Computed values

CaScSb (P4/nmm), neutral Sb vacancy, 24-atom cell | DFT (PBEsol) | N(E) within ~0.4 eV of E_F: 1.014 states/eV per atom
Cu (101̄1) surface (R3̄m), t_film = 10.8 Å | rev-vdW-DF2 | theoretical band gap: 0.00 eV [experimental value: bulk Cu (Fm-3m): band gap = 0 eV (a metal, no gap)]
V3Al (P4/mmm) | r2SCAN meta-GGA | N(E) within ~0.4 eV of E_F: 0.803 states/eV per atom
MgZrPd₂ (110) surface (Fm3̄m), t_film = 4.6 Å | mBEEF | N(E) within ~0.2 eV of E_F: 0.820 states/eV per atom
TaNbGe (Pnma), In_Ge defect, 1 in every 8 substituted | r2SCAN meta-GGA | cell parameter a: 6.859 Å | b-axis lattice constant: 3.544 Å | unit-cell parameter c: 8.553 Å | mean distance between the dopant and its 9 nearest neighbours: 2.808 Å | atomic volume change ΔΩ/Ω_0: 1.786 %
TiPdZn₂ (F4̄3m), Cu_Pd defect, 1 in every 8 substituted | r2SCAN+SOC (remark: doubtful) | substitution energy: 0.92 eV
TaPd₃ (100) surface (Pmmn), t_film = 4.5 Å | DFT (PBEsol) | specific surface energy: 2.02 J m-2
ScAu8Ag2, (100) film, about 14 Å thick (on the ordered crystal's own axes) | vdW-DF-cx | E_vac − E_F: 4.32 eV
Pt2Ge (P31m), Sb substituting for Pt (10-fold site), 1 in 18 | r2SCAN meta-GGA | substitution energy: 1.05 eV
Cd₂BiAsO₆ (Cmc2₁), neutral Cdᵢ defect, supercell size: 40 atoms, reference: pure elements | r2SCAN meta-GGA | energy of formation: 2.99 eV
PbCd₂Te₃ (Pmn2₁), neutral Cd_Te defect (next to 1 Cd and 3 Pb), supercell size: 24 atoms, reference: pure elements | r2SCAN meta-GGA | energy of formation: 1.98 eV
Y₂ZrRh₃ (P3̄m1) | PET-OMat-S (machine-learned potential) | K_0: 121 GPa